Computed values

At the AM05 level, Ti2Ag [I4/mmm] shows a cell volume per atom of 16.7 Å³ per atom.
At the PBEsol level, WP2 [C2/m] (under +6.75% shear between [010] and [001]) shows a mean nearest-neighbor separation of 2.369 Å, a shortest P nearest-neighbour distance of 2.186 Å and a maximum first-shell bond length around phosphorus of 2.812 Å.
According to PBEsol, CdZnSe2 [P3m1] (+1% [0001] uniaxial strain) has an average lateral strain of -0.349 %.
According to PBE, Al4HfZrC5 [R3m] ((0001) in-plane biaxial strain of +0.8%) has a cell volume per atom of 12.2 Å³ per atom.
According to PBEsol, hcp Cu ((0001) in-plane biaxial strain of -1.6%) has a DOS within ~0.2 eV of EF of 0.322 states/eV per atom, an average Fermi velocity of 10.10 10⁵ m/s, an E_strain of 6.736 meV atom⁻¹ and a half-trace of the in-plane stress tensor (compression negative) of -5.600 GPa.
At the r²SCAN level, Y2STe2 [P-6m2] shows a cell volume per atom of 34.0 Å³ per atom.
According to AM05, Ta2NbC3 [I4/mmm] has a calculated E_gap of 0.00 eV.
In the lab, Ag2BiO3 (Pnn2) shows an optical gap of 1.25 eV (roughly, at an unstated temperature, by spectroscopic ellipsometry, on a polycrystal). According to HSE03, Ag2BiO3 [Pc] (+1.12% shear strain between [100] and [010]) has a calculated E_gap of 1.44 eV.
At the PBEsol level, Ni6AuCu2Sn3 [Immm] ((100) in-plane biaxial strain of -2%) shows a maximum first-shell bond length around copper of 2.867 Å and an out-of-plane strain ε⊥ for the (100) orientation of 2.126 %.
At the HSE06@PBE level, LaAgO2 [P63/mmc] (P = 20 GPa) shows a calculated E_gap of 4.16 eV.
Experimentally, unstrained La2O3 (La2O3 type (D5_2), P-3m1) has a = 3.93, c = 6.11 Å. Experimentally, unstrained La2O3 (hexagonal, P-3m1) has a density of 6.51 g/cm³ (X-ray). According to PBEsol, hexagonal La2O3 [P-3m1] (+1.5% uniaxial strain along [1-100]) has a lattice parameter along the a axis of 3.940 Å, a c of 6.016 Å, a crystal density of 6.771 g/cm^3, a mean nearest-neighbor separation of 2.416 Å, a shortest O nearest-neighbour distance of 2.353 Å and a maximum first-shell bond length around oxygen of 2.759 Å.
According to PBEsol, Ba2CuTeO6 [I4/mmm] ((110) plane strained biaxially by +3%, remaining dimensions unchanged) has a calculated E_gap of 0.00 eV.